Computed values

Li2SnN2 (P-3m1), +0.5% uniaxial strain along [0001] by TPSS -> energy relative to the unstrained structure 0.120 meV atom⁻¹, uniaxial stress (+ tensile, − compressive) 0.815 GPa
AgMgBO3 (P6_3/mmc, no. 194) by DFT (LDA) -> computed direct band gap 1.326 eV
SnSi3C4 (Amm2, no. 38), +0.8% uniaxial strain along [100] by DFT-PBEsol -> d_max from Sn to its first coordination shell 2.109 Å, average lateral strain -0.146 %
Al4P3Sb (Amm2), on the lattice of Al4P3As by DFT-PBE -> Debye temperature (elastic) 433.4 K
3C-silicon carbide, +0.5% biaxial strain in the (001) plane by EDIP (force field) -> average volume per atom 10.4 Å^3/atom; vs lab value: unstrained SiC (F-43m): volume 10.35 Å³/atom (diffraction)
La4LuSc3O12 (P-1, no. 2), -1% uniaxial strain along [001] by DFT-r2SCAN -> d_max from La to its first coordination shell 2.938 Å, average lateral strain 0.281 %
indium monotelluride (InTe) (P-6m2, no. 187) by SevenNet-0+D3(BJ) (machine-learned potential) (remark: without LO-TO splitting) -> highest optical phonon frequency at Γ 206 cm-1
ScGaAs2 (R-3m, no. 166) by r2SCAN+rVV10 -> density of states within about 0.2 eV of the Fermi energy 0.341 states/eV per atom, average Fermi velocity 5.097 10⁵ m/s